formula, space group, method, remark, theoretical band gap [eV], lab value
cubic GeI2, Fd-3m, HSE06, -, 2.9, GeI2 (P-3m1): band gap = 2.59 eV (optical measurement)
ilmenite AgSbO3, -, an optimally tuned hybrid with spin-orbit coupling, -, 3.3, "optical gap = 2.5 eV (at room temperature, by spectroscopic ellipsometry, on a pressed pellet)"
orthorhombic Fr2Zn3S4, Ibam, HSE06, -, 3.5, -
rhombohedral MgZr2N2Se2, R-3m, HSE06, -, 1.8, -
orthorhombic SrBr2, Pnma, HSE06, -, 5.6, -
rhombohedral PtIBr, R-3, HSE06, -, 2.3, -
orthorhombic ZrBrCl, Pnma, PBE, -, 0.6, -
tetragonal Hg2SiSe4, I-4, HSE06, -, 1.7, -
pyroxene CaCoGe2O6, -, r2SCAN+U, -, 2.6, -
tetragonal BaCdAsF, P4/nmm, r2SCAN, -, 1.3, -
Rb2CdSi4S10, I-4, HSE06, -, 4.4, -
tetragonal LaNi2BP2, I4/mmm, r2SCAN, -, 0.0, -
tetragonal NaMnO2, I4_1/amd, r2SCANh, -, 0.7, -
NiAs-type BaO, -, HSE06, -, 3.8, "BaO (rocksalt, Fm-3m): band gap = 4.0 eV"
orthorhombic K2Au4S3, Pmmn, HSE06, -, 2.4, -
tetragonal Sr2SbCl, I4_1/amd, HSEsol, -, 1.4, -
monoclinic TaSeBr, C2/m, HSE06, -, 0.8, -
cubic Na6BiH2Br, Fm-3m, DD-RSH-CAM with spin-orbit coupling, -, 2.4, -
cubic CsAgPdBr6, F-43m, HSE06, -, 0.0, -
tetragonal Cs4Ba3Mg10P10, I4/mmm, LAK, -, 1.5, -
rhombohedral Zr2RuPtSb2, R3m, HSE06, -, 1.8, -
tetragonal Sr4Ti2Sb2O11, I4/m, r2SCAN, -, 0.8, -
SmSbSe, P4/nmm, r2SCAN+rVV10, 4f levels left out, 0.0, -
orthorhombic Li4MoTc2O12, Pnma, HSE06, -, 3.5, -
orthorhombic VFe4B8, Immm, r2SCAN, -, 0.0, -
orthorhombic Hf2TeO6, Aea2, r2SCAN, -, 3.5, -
monoclinic CuBeInS3, Cc, an optimally tuned hybrid with spin-orbit coupling, -, 2.3, -
trigonal Th2N2S, P-3m1, HSE06, -, 2.4, -
monoclinic Mn2SiO5, C2/c, r2SCAN, -, 0.5, -
rhombohedral LuOCl, R-3m, an optimally tuned hybrid with spin-orbit coupling, -, 7.9, -
cubic ScIr2In, Fm-3m, HSE06, -, 0.0, -
triclinic Li3SiBO5, P1, HSE06, -, 7.6, -